When tetragonal Nb<sub>5</sub>Ge<sub>3</sub> [I4/mcm, no. 140] is calculated with rev-vdW-DF2, the D(E) averaged from about 0.4 eV below to about 0.4 eV above E<sub>F</sub> is 0.457 states/eV per atom. When trigonal In<sub>2</sub>Al<sub>4</sub>As<sub>5</sub>Bi [P3m1, no. 156] is calculated with PET-MAD-S 1.6 (machine-learned potential), the lowest q = 0 optical phonon frequency ν<sub>opt</sub> (minus sign if imaginary) is 30.48 cm-1. We ran evGW0@r2SCAN on In2Al2BP5 [Cm] (+2.4% biaxial strain in the (010) plane) and found that its computed E<sub>g</sub> (direct) is 1.639 eV. When monoclinic C<sub>18</sub>H<sub>14</sub>N<sub>2</sub>S<sub>4</sub> [P2<sub>1</sub>/c, no. 14] ((100)-plane biaxial strain: +0.5%) is calculated with vdW-DF-C09 (remark: doubtful), the reciprocal of the direction-averaged inverse hole effective mass is 5.198 m_0. We ran r2SCAN+rVV10 on Zr2TiCrS8 [P-3m1] and found that its computed bandgap is 0.00 eV. When C14 TaCo<sub>2</sub> ((0001)-plane biaxial strain: -1%) is calculated with DFT (r2SCAN), the average volume per atom is 12.2 Å³/atom. Experiment gives unstrained TaCo2 (Fd-3m) a volume of 12.59 Å³/atom (diffraction). We ran HSE12s on trigonal Pb<sub>3</sub>Cd<sub>3</sub>SSe<sub>5</sub> [P3m1, no. 156] and found that its computed bandgap is 1.52 eV. When monoclinic Rb<sub>2</sub>CaZn<sub>2</sub>S<sub>4</sub> [C2/m, no. 12] is calculated with SevenNet-0 (machine-learned potential) (remark: without LO-TO splitting), the highest-frequency Γ mode without LO–TO splitting is 283 cm-1. When tetragonal Al<sub>2</sub>SnSe [I-42d, no. 122] (external pressure of 4 GPa) is calculated with evGW0@r2SCAN, the computed E<sub>g</sub> (direct) is 1.934 eV. When cubic CoNiAl<sub>4</sub>O<sub>8</sub> [F-43m, no. 216] is calculated with DFT-PBEsol (remark: not the ground state), the average volume per atom is 9.4 Å³/atom. We ran hybrid DFT (HSE06) on YTaN2O [P4mm] (at 10 GPa) and found that its average volume per atom is 12.6 Å³/atom. We ran DFT (r2SCAN) on orthorhombic PbHg<sub>4</sub>S<sub>3</sub>Se<sub>2</sub> [Imm2, no. 44] and found that its computed bandgap is 0.33 eV. When LuCoGa5 [P4/mmm] (+0.8% uniaxial strain along [110]) is calculated with MACE-MPA-0 (machine-learned potential), the average volume per atom is 17.0 Å³/atom. When monoclinic MgCd<sub>4</sub>S<sub>3</sub>Se<sub>2</sub> [C2/m, no. 12] is calculated with PET-OMat-S (machine-learned potential), the Hill-averaged shear modulus G<sub>H</sub> is 33.75 GPa, the isotropic Young's modulus in the Voigt–Reuss–Hill (VRH) scheme is 86.61 GPa, the VRH Poisson's ratio is 0.283, the speed of sound (longitudinal, polycrystalline) is 4.447 km/s, the polycrystalline shear wave velocity is 2.446 km/s and the elastic Debye temperature θ<sub>D</sub> is 292.2 K. We ran WC on trigonal Li<sub>2</sub>CdSTe [P3m1, no. 156] ((0001)-plane biaxial strain: +3%) and found that its electron band mass is 0.15 m_0. We ran rMS-RPBEl on hexagonal VPb<sub>2</sub> [P6<sub>2</sub>22, no. 180] (remark: not the ground state) and found that its D(E) averaged from about 0.2 eV below to about 0.2 eV above E<sub>F</sub> is 0.955 states/eV per atom, its electron spin polarization in an energy window around E<sub>F</sub> is 34.57 % and its highest spin moment of any atom is 2.734 μB. When Pt2Al3 [P-3m1] (-1.2% uniaxial strain along [0001]) is calculated with SCAN, the computed bandgap is 0.00 eV. When monoclinic Bi<sub>3</sub>SbV<sub>4</sub>O<sub>16</sub> [P2, no. 3] ((100)-plane biaxial strain: +1.6%) is calculated with DFT (r2SCAN), the a-axis lattice constant is 4.958 Å, the unit-cell edge length b is 12.19 Å, the c lattice constant is 5.383 Å, the mass density is 6.167 g cm⁻³, the average nearest-neighbour interatomic distance is 1.818 Å and the distance from vanadium to the closest atom in its first coordination shell is 1.663 Å. When Sc6PSb5 [C2/m] is calculated with DFT (r2SCAN), the average volume per atom is 24.3 Å³/atom. We ran rVV10 on hexagonal Rn [P6<sub>3</sub>/mmc, no. 194] and found that its electron band mass is 0.26 m_0. We ran r2SCAN+rVV10 on Cs2CoSeSF [Cm] (+1% uniaxial strain along [11-20]) (remark: doubtful) and found that its electron band mass is 0.89 m_0. When Na2ZnBr2I2 [P1] is calculated with PET-MAD-S 1.6 (machine-learned potential) (remark: doubtful: it relaxed to a cell whose proportions differ from the given one's by over 8%), the Hill-averaged shear modulus G<sub>H</sub> is 2.39 GPa, the isotropic Young's modulus in the Voigt–Reuss–Hill (VRH) scheme is 6.59 GPa, the VRH Poisson's ratio is 0.378, the speed of sound (longitudinal, polycrystalline) is 1.894 km/s, the polycrystalline shear wave velocity is 0.839 km/s and the elastic Debye temperature θ<sub>D</sub> is 84.84 K. When orthorhombic SrIrNi [Imma, no. 74] is calculated with hybrid DFT (HSE06), the average volume per atom is 17.8 Å³/atom. We ran DFT-PBEsol on Cd4Cu2S5O [C2/m] (at 7.5 GPa) and found that its average volume per atom is 16.3 Å³/atom.